Computed values

Ba4SbI5 in Immm, no. 71 by HSE06 hybrid DFT => calculated least direct gap 1.96 eV
Sr2CaBr6 in Pnnm, no. 58 by HSE06 hybrid DFT => calculated least direct gap 5.82 eV
CaCd2Sb2 in P-3m1, no. 164 by HSE06 hybrid DFT => calculated least direct gap 0.87 eV
MnCrO4 in Cmcm by r2SCAN meta-GGA => calculated least direct gap 0.31 eV
α-Al4SiC4 by GGA-PBE => calculated least direct gap 1.78 eV [experiment: smallest direct gap 3.2 eV (hexagonal wurtzite-type Al4SiC4, phase modulated spectroscopic ellipsometry)]
Cd2(CN2)F2 in C2/m, no. 12 by HSE06 hybrid DFT => calculated least direct gap 3.82 eV
K2BaOsO6 in R-3, no. 148 by r2SCAN meta-GGA => calculated least direct gap 1.46 eV
CaCoSi2O6 pyroxene by r²SCAN+U => calculated least direct gap 3.66 eV